GGA-PBEsol gives CdHg2Te3 (space group C2) a lattice constant a of 7.773 Å, a lattice constant b of 4.526 Å, a lattice constant c of 10.20 Å and a β of the conventional cell of 92.00 °.
GGA-PBEsol gives Sr4SSe3 (space group R-3m) a lattice constant a of 4.346 Å, a lattice constant c of 42.60 Å, a density of 4.429 g/cm³, a mean distance to the nearest neighbour of 3.065 Å and a shortest distance between two atoms of 3.023 Å.
r²SCAN gives O substituting for N (next to 3 Al and 1 Ga) in Ga5AlN3P3 (space group P3m1) (1 in 9) a lattice constant a of 3.542 Å, a lattice constant c of 17.26 Å, a mean distance from the doped site to its 4 nearest neighbours of 2.209 Å and a change in volume per atom of 2.221 %.
GGA-PBE predicts that LiBC5 (space group Amm2) has a lattice constant a of 3.859 Å, a lattice constant b of 7.639 Å and a lattice constant c of 4.425 Å.
GGA-PBEsol gives substitutional Bi on the Sb site in Sn2SbCl (space group R-3m) (1 in 7) a lattice constant a of 4.437 Å, a lattice constant c of 20.42 Å, a mean distance from the doped site to its 6 nearest neighbours of 3.096 Å and a change in volume per atom of 0.436 %.
GGA-PBEsol gives substitutional In on the Si site in TiSi (space group Cmmm) (under +0.8% of biaxial strain in the (010) plane, 1 in 16) a lattice constant a of 3.660 Å, a lattice constant b of 4.135 Å, a lattice constant c of 3.816 Å, a mean distance from the doped site to its 12 nearest neighbours of 2.807 Å and a change in volume per atom of 1.529 %.
r²SCAN+D3(BJ) predicts that PdPtSTe (space group R3m) has a lattice constant a of 3.802 Å, a lattice constant c of 18.96 Å, a density of 9.678 g/cm³, a mean distance to the nearest neighbour of 2.470 Å and a mean spacing of the layers of 6.321 Å.
GGA-PBEsol gives TiSiO4 (space group F-43m) a lattice constant a of 7.908 Å, a density of 1.880 g/cm³, a mean distance to the nearest neighbour of 1.655 Å and a mean distance from Ti to its 4 nearest neighbours of 1.797 Å.
GGA-PBE gives substitutional Ni on the Ti site (site 1 of 2) in BaSr2Ti3O9 (space group P-3m1) (11.1% Ni) a lattice constant a of 5.608 Å, a lattice constant c of 6.853 Å, a mean distance from the doped site to its 6 nearest neighbours of 1.943 Å and a change in volume per atom of -0.770 %.
GGA-PBE predicts that SiO2 (space group Ima2) has a lattice constant a of 9.846 Å, a lattice constant b of 8.697 Å and a lattice constant c of 5.180 Å.
GGA-PBEsol predicts that CrB-type TaB has a lattice constant a of 3.265 Å, a lattice constant b of 8.654 Å, a lattice constant c of 3.148 Å, a density of 14.32 g/cm³, a mean distance to the nearest neighbour of 2.136 Å and a shortest distance between two atoms of 1.887 Å. When it is measured, a = 3.275, b = 8.66, c = 3.153 Å (on the paper's own axes) and the density is 14.2 g/cm³ (orthorhombic, 298 K).
GGA-PBE predicts that TiTaSi4 (space group Amm2) has a lattice constant a of 3.591 Å, a lattice constant b of 3.555 Å, a lattice constant c of 13.79 Å, a density of 6.433 g/cm³, a mean distance to the nearest neighbour of 2.519 Å and a shortest distance between two atoms of 2.421 Å.
GGA-PBE predicts that substitutional P on the S site in CaS (space group R-3m) (under +1.2% of biaxial strain in the (111) plane, 1 in 16) has a lattice constant a of 4.086 Å, a lattice constant c of 9.812 Å, a mean distance from the doped site to its 6 nearest neighbours of 2.906 Å and a change in volume per atom of -0.150 %.
GGA-PBE predicts that Fe3C2 (space group I4/mmm) has a lattice constant a of 2.814 Å, a lattice constant c of 11.58 Å, a density of 6.940 g/cm³, a mean distance to the nearest neighbour of 1.886 Å and a shortest distance between two atoms of 1.861 Å.
GGA-PBEsol predicts that substitutional B on the C site in Si2CO6 (space group C2) (25% B) has a lattice constant a of 7.646 Å, a lattice constant b of 4.859 Å, a lattice constant c of 5.095 Å, a mean distance from the doped site to its 4 nearest neighbours of 1.452 Å and a change in volume per atom of 1.873 %.
GGA-PBEsol gives substitutional Ge on the In site in InGaAl2N4 (space group P-42m) (1 in 4) a lattice constant a of 4.538 Å, a lattice constant c of 4.528 Å, a mean distance from the doped site to its 4 nearest neighbours of 1.897 Å and a change in volume per atom of -1.419 %.
GGA-PBEsol predicts that TaNbC (space group P3m1) has a lattice constant a of 3.103 Å, a lattice constant c of 4.937 Å, a density of 11.54 g/cm³, a mean distance to the nearest neighbour of 2.178 Å and a shortest distance between two atoms of 2.174 Å.
GGA-PBE predicts that substitutional Bi on the Ti site (site 2 of 2) in HfWTi2O8 (space group Cmm2) (1 in 4) has a lattice constant a of 6.807 Å, a lattice constant b of 6.817 Å, a lattice constant c of 6.293 Å, a mean distance from the doped site to its 6 nearest neighbours of 2.298 Å and a change in volume per atom of 5.957 %.
PBE+D3(BJ) predicts that β-GaS (space group P63/mmc) (under +1% of biaxial strain in the (0001) plane) has a lattice constant a of 3.642 Å and a lattice constant c of 15.37 Å. Measurements on unstrained GaS (hP8, P63/mmc) find a = 3.585, c = 15.5 Å.
GGA-PBE predicts that InGaPAs (space group Pm) has a lattice constant a of 5.878 Å, a lattice constant b of 4.131 Å and a lattice constant c of 12.36 Å.
r²SCAN gives ScIn2AlO6 (space group P-6m2) a lattice constant a of 3.362 Å and a lattice constant c of 12.12 Å.
r²SCAN gives Sc substituting for Y (10-fold site) in Y5Ir3 (space group P4/ncc) (1 in 20) a lattice constant a of 10.85 Å, a lattice constant c of 6.362 Å, a mean distance from the doped site to its 10 nearest neighbours of 3.082 Å and a change in volume per atom of -1.012 %.
GGA-PBE gives LiMnAsO4 (space group Pnma) (remark: not the ground state) a lattice constant a of 10.84 Å, a lattice constant b of 6.218 Å, a lattice constant c of 4.974 Å, a density of 3.979 g/cm³ and a mean distance from Mn to its 6 nearest neighbours of 2.220 Å.
GGA-PBEsol predicts that IrAl3 (space group Pm-3m) has a lattice constant a of 3.845 Å, a density of 7.980 g/cm³, a mean distance to the nearest neighbour of 2.719 Å and a shortest distance between two atoms of 2.719 Å.
r²SCAN gives Ba substituting for Ag in Ag (space group Fm-3m) (12.5% Ba) a lattice constant a of 4.340 Å, a mean distance from the doped site to its 12 nearest neighbours of 3.069 Å and a change in volume per atom of 18.05 %.
GGA-PBEsol gives NaCoOTe (space group R3m) a lattice constant a of 3.270 Å, a lattice constant c of 20.25 Å, a density of 5.990 g/cm³, a mean distance to the nearest neighbour of 2.272 Å and a shortest distance between two atoms of 2.074 Å.
GGA-PBE predicts that SrPtAs (space group P6_3/mmc) has a lattice constant a of 4.301 Å, a lattice constant c of 9.078 Å, a density of 8.166 g/cm³, a mean distance to the nearest neighbour of 2.777 Å and a shortest distance between two atoms of 2.483 Å. When SrPtAs (P63/mmc) is measured, a = 4.245, c = 8.951 Å (single crystal, 298 K, single-crystal X-ray diffraction).
GGA-PBEsol predicts that ordered AlP0.75Sb0.25 (space group R3m) has a lattice constant a of 3.997 Å, a lattice constant c of 39.03 Å, a density of 2.975 g/cm³, a mean distance to the nearest neighbour of 2.398 Å and a mean distance from Sb to its 4 nearest neighbours of 2.582 Å.
PBE+D3(BJ) gives 3R-NbS2 a lattice constant a of 3.300 Å, a lattice constant c of 17.64 Å, a density of 4.702 g/cm³, a mean distance to the nearest neighbour of 2.464 Å and a mean spacing of the layers of 5.880 Å. Measurements on NbS2 (R3m) find a = 3.333 Å (3-layer polytype, powder X-ray diffraction) and a density of 4.4 g/cm³ (rhombohedral, 298 K).
GGA-PBEsol gives InAl3N4 (space group Cm) a lattice constant a of 11.78 Å, a lattice constant b of 3.206 Å and a lattice constant c of 5.574 Å.
GGA-PBEsol gives In2Ga3N5 (space group R3m) a lattice constant a of 3.313 Å and a lattice constant c of 40.97 Å.
PBE+D3(BJ) gives substitutional Sc on the Mo site in molybdenite (MoS2) (space group P6_3/mmc) (1 in 8) a lattice constant a of 3.199 Å, a lattice constant c of 11.93 Å, a mean distance from the doped site to its 6 nearest neighbours of 2.479 Å and a change in volume per atom of 2.090 %.